| Crystal | Symmetry | Case | experiment | Functional | Result |
|---|---|---|---|---|---|
| ordered Sn$_{0.25}$Ge$_{0.75}$ | P$\bar{4}$m2, #115 | - | - | PBEsol | ΔH$_{f}$ 0.04 eV atom⁻¹ |
| lithium beryllium arsenide (LiBeAs) | P4/nmm, #129 | +1.5% biaxial strain in the (100) plane | - | r2SCAN+D3(BJ) | calculated energy gap 1.33 eV |
| Pb5S2Se3 | I4/mmm | +3% biaxial strain in the (001) plane | - | DSH+SOC | calculated lowest direct bandgap 0.343 eV |
| ordered Hf$_{0.5}$Zr$_{1.5}$CN | Pmmm, #47 | on the lattice of HfTi3C2N2 | - | r2SCAN | density of states N(E) averaged over approximately E$_{F}$ ± 0.2 eV 0.208 states/eV per atom |
| Ge$_{5}$Si | I$\bar{4}$m2, #119 | +1.6% biaxial strain in the (001) plane, other dimensions held | - | SOGGA | calculated energy gap 0.23 eV |
| Li3NbS3Te | R3m | +2% biaxial strain in the (0001) plane | - | PET-OMat-S (machine-learned potential) | strain energy per atom 1.171 meV per atom; average in-plane stress (tensile positive) 0.306 GPa |
| tungsten vanadium carbide (WV$_{2}$C$_{2}$) | R$\bar{3}$m, #166 | - | - | SevenNet-0 (machine-learned potential) | G$_{VRH}$ 62.28 GPa; E$_{Hill}$ 168.6 GPa; stiffness matrix element C11 279.9 GPa; stiffness matrix element C12 129.5 GPa; stiffness matrix element C13 150.9 GPa; stiffness matrix element C33 308.7 GPa |
| cadmium zinc sulfide (CdZn$_{2}$S$_{3}$) | I$\bar{4}$m2, #119 | +3% biaxial strain in the (001) plane | - | evGW0@r2SCAN | calculated energy gap 2.94 eV |
| τ-MnAl | P4/mmm, #123 | - | - | PBEsol+DMFT | largest screened d-shell local moment in the paramagnetic phase 2.509 Bohr magnetons; largest instantaneous d-shell magnetic moment 2.934 Bohr magnetons |
| vacancy-ordered double perovskite Cs2TeCl6 | Fm-3m | - | volume 31.69 Å³/atom (diffraction) | OFR2 | average volume per atom 30.6 Å³/atom |
| magnesium cadmium mercury selenide (MgCdHgSe$_{3}$) | Cm, #8 | - | - | PET-OMAD-S (machine-learned potential) | lowest Γ-point phonon frequency excluding acoustic modes (imaginary reported as negative) 27.71 cm⁻¹ |
| Hf6PtAl2 | P-62m | -2% biaxial strain in the (11-20) plane | - | optB86b-vdW | density of states N(E) averaged over approximately E$_{F}$ ± 0.2 eV 0.845 states/eV per atom |
| AuIn | Pnma | - | - | r2SCAN | average volume per atom 21.3 Å³/atom |
| Al$_{7}$P$_{2}$As$_{3}$Bi$_{2}$ | R3m, #160 | - | - | optB88-vdW | density of states N(E) averaged over approximately E$_{F}$ ± 0.4 eV 0.070 states/eV per atom |
| NaZn$_{2}$AlSe$_{3}$S | Cm, #8 | - | - | HSE06 | average volume per atom 23.9 Å³/atom |
| RuIrGa$_{2}$ intermetallic | P4/mmm, #123 | - | - | LAK | ΔH$_{f}$ -0.48 eV atom⁻¹ |